First-principles data

formula	space group	case	theory	remark	E_vac − E_VBM [eV]	observed
YScCu2O4	P-3m1	(11-20) surface plane, 6.7-Å-thick slab	HISS	-	5.36	-
calcium iodide	R-3m	sheet, 4-layer	DFT-PBEsol	-	6.65	-
PbSnSe2	-	sheet	rVV10	doubtful	5.66	-
Sn3Se4	C2/m	(110) surface, 3.8 Å film	DFT-HSE06	-	5.46	-
magnesium nitride	P63/mmc	(10-10) surface plane, 6.0-Å-thick slab	DFT (LDA)	-	3.67	-
cesium metavanadate	Pbcm	(010) surface plane, 6.1-Å-thick slab	DFT-HSE06	-	6.99	-
SrZn2P2	I4/mmm	(101) surface plane, 11.2-Å-thick slab	r²SCAN+D4	-	4.85	SrZn2P2 (P-3m1): ionisation energy 5 eV (powder, photoelectron yield spectroscopy)
Sr3Cu2O5	Immm	(010) surface plane, 5.9-Å-thick slab	GAM	-	3.50	-
MgCdTe2	Pmn21	(110) surface plane, 11.9-Å-thick slab	HISS	-	6.33	-
BaSiO3	P212121	(001) surface, 6.2 Å film	PBEsol+D3	-	4.64	-
BaAgSeF	P4/nmm	(100) surface plane, 8.6-Å-thick slab	DFT-HSE06	-	4.22	-
YScAl2N4	R3m	(11-20) surface plane, 4.7-Å-thick slab	HISS	-	4.50	-
TaMoSe4	Cm	sheet, 1L	HSE12s+SOC	doubtful: this k-mesh is coarse for a metal	5.68	-
radium oxide	P63/mmc	(11-20) surface plane, 3.9-Å-thick slab	DFT-HSE06	-	2.76	-
nickel stannate	R-3	(10-11) surface plane, 8.6-Å-thick slab	DFT-r2SCAN	-	6.51	-
cesium dibromoiodide	R-3m	(11-20) surface plane, 12.8-Å-thick slab	WC	-	5.91	-
hafnium diselenide	R-3m	sheet, 1L	HSE06+D3	-	6.10	-
IrBiS	Pca21	(100) surface, 6.1 Å film	HISS+SOC	-	4.91	-
Cu2CdGeSTe3	Cm	(010) surface plane, 4.2-Å-thick slab	DFT-r2SCAN	-	5.41	-
Ca2PbBr6	C2/m	sheet, 1L	HSE06+D3	-	7.71	-
Cs2SiH6	Fm-3m	(110) surface plane, 11.8-Å-thick slab	DFT-r2SCAN	-	4.47	-
CaZnO2	P3121	(10-10) surface, 6.3 Å film	HISS	-	6.17	-
CsGaCl3	P-1	(010) surface plane, 19.9-Å-thick slab	DFT-PBEsol	-	5.90	-
RbKMgH4	I4mm	(100) surface plane, 6.1-Å-thick slab	sX-LDA	-	3.89	-
Ba5SSe4	Immm	(100) surface plane, 6.9-Å-thick slab	PBEsol+D3(BJ)	-	3.47	-
In2GeS	I-42d	(110) surface, 6.3 Å film	WC	-	4.65	-
ThCu2P2	P-3m1	(11-20) surface plane, 5.9-Å-thick slab	DFT-PBEsol	-	3.75	-
manganese gallate	C2/m	(110) surface plane, 14.3-Å-thick slab	DFT-r2SCAN	not the ground state	4.64	-
CoSnF6	R-3	(10-10) surface plane, 4.5-Å-thick slab	HSE12	-	8.35	-
Rb2LiIrH6	P-3m1	(11-20) surface, 11.8 Å film	TASK	-	3.88	-
lanthanum niobate	Cmc21	(110) surface plane, 7.6-Å-thick slab	DFT-r2SCAN	-	6.02	-
KGdTe2	R-3m	(11-20) surface plane, 8.9-Å-thick slab	DFT-r2SCAN	-	4.72	-